With DFT-PBEsol, we obtain for Mg₂Pd₃O₈ in #186 (in the unit cell of Mg₂Ni₃O₈) (remark: without LO-TO splitting) a highest phonon wavenumber at q = 0 (without LO–TO splitting) of 790 cm⁻¹.
With RPBE, we obtain for BaSi2 in P6/mmm (at 0.5 GPa) (remark: without LO-TO splitting) a highest phonon wavenumber at q = 0 (without LO–TO splitting) of 381 cm⁻¹. In the lab, BaSi2 (orthorhombic, Pnma) shows a highest zone-centre phonon of 486 cm⁻¹ (film, Raman microscopy).
With MACE-MPA-0+D3(BJ) (machine-learned potential), we obtain for CuGaBr₄ in #10 (remark: without LO-TO splitting) a highest phonon wavenumber at q = 0 (without LO–TO splitting) of 218 cm⁻¹.
Calculations on MgSnS₂ in #123 with MACE-MPA-0 (machine-learned potential) (remark: without LO-TO splitting) yield a highest phonon wavenumber at q = 0 (without LO–TO splitting) of 182 cm⁻¹.
With DFT-PBEsol, we obtain for CsLiTa₂O₆ in #123 (in the unit cell of RbLiTa₂O₆) (remark: without LO-TO splitting) a highest phonon wavenumber at q = 0 (without LO–TO splitting) of 889 cm⁻¹.
Calculations on Na₂HCl in #166 (-0.5% (101̄0) biaxial strain) with DFT-PBE (remark: without LO-TO splitting) yield a highest phonon wavenumber at q = 0 (without LO–TO splitting) of 655 cm⁻¹.
Calculations on ScInN₂ in #166 with DFT (LDA) (remark: without LO-TO splitting) yield a highest phonon wavenumber at q = 0 (without LO–TO splitting) of 594 cm⁻¹.
With PBE+D3(BJ), we obtain for zinc-blende CdTe in F-43m (remark: without LO-TO splitting) a highest phonon wavenumber at q = 0 (without LO–TO splitting) of 144 cm⁻¹. In experiments on it, the highest zone-centre phonon is 141 cm⁻¹ (Raman scattering).
With DFT-PBEsol, we obtain for a nanosheet of Sn₂GeZnO₄ (remark: without LO-TO splitting) a highest phonon wavenumber at q = 0 (without LO–TO splitting) of 562 cm⁻¹.
Calculations on Li2CdSnS4 in Pmn21 (+3.6% biaxial strain in the (001) plane) with DFT-r2SCAN (remark: without LO-TO splitting) yield a highest phonon wavenumber at q = 0 (without LO–TO splitting) of 371 cm⁻¹.
Calculations on tetragonal LaC₂ in #139 (under 8 GPa) with DFT-PBE (remark: without LO-TO splitting) yield a highest phonon wavenumber at q = 0 (without LO–TO splitting) of 1665 cm⁻¹.
With DFT-PBEsol, we obtain for GaAl2Sb3 in P3m1 (remark: without LO-TO splitting) a highest phonon wavenumber at q = 0 (without LO–TO splitting) of 322 cm⁻¹.